beta-TeO2 by HSE06+D3 => volume 15.1 Å^3/atom [measured: volume = 15.36 Å³/atom (diffraction)]
monoclinic Na4B5C5 [Cm, monoclinic] by DFT-r2SCAN => ρ_calc 2.41 g/cc, energy above the lowest-energy combination of other phases 47 meV per atom, cohesive energy per atom 5.34 eV per atom, electronic DOS g(E_F) 0.19 per eV per atom